First-principles data

Within PBEsol, CaCu4Sb12 (#204) is found to have a volume of 24.3 Å³/atom. V3Co2Ga3 (#189) was studied in PBEsol, where its volume equals 12.8 Å³/atom. Within PBEsol, Pd3Ge (#59) is found to have a volume of 14.4 Å³/atom. CoNi5Si6 (#25) was studied in PET-OMat-S (machine-learned potential), where its volume equals 11.5 Å³/atom. Within HSE06+D3, carbon dioxide phase III is found to have a volume of 15.2 Å³/atom. In the lab, CO2 (Pa-3) shows a volume of 14.82 Å³/atom (150 K, diffraction). Within PBEsol, Zr6AlCrO2 (#38) (at a pressure of 8 GPa) is found to have a volume of 15.6 Å³/atom. Sn7C2Si5 (#160) was studied in PET-OMAD-S (machine-learned potential), where its volume equals 23.4 Å³/atom. CaZn3O4 (#1) (ordering with P1 symmetry, 42% of pairs unlike) was studied in PBEsol, where its volume equals 13.0 Å³/atom. Within PET-OMAD-S+D3(BJ) (machine-learned potential), CH3Cl (#36) is found to have a volume of 10.7 Å³/atom. Within SCAN+rVV10, PbRuO3 (#11) is found to have a volume of 13.0 Å³/atom. Within HSE06, Ca2NiAu3Ga4 (#115) (biaxially strained by +1.2% in the (100) plane) is found to have a volume of 19.7 Å³/atom. Within r2SCAN, Cs2PdMgBr6 (#139) is found to have a volume of 32.8 Å³/atom. Within r2SCAN, PdNi2Si2 (I4/mmm) is found to have a volume of 13.0 Å³/atom. Within EAM (force field), Ni2AgPb (P4/mmm) (remark: doubtful: it relaxed to a cell whose proportions differ from the given one's by over 8%) is found to have a volume of 17.4 Å³/atom. MnSb4Se7 (#12) (parallel spin configuration) was studied in LDA, where its volume equals 25.1 Å³/atom. Ga6AlBN4As4 (#1) (biaxially strained by +1.5% in the (001) plane) was studied in r2SCAN, where its volume equals 15.9 Å³/atom.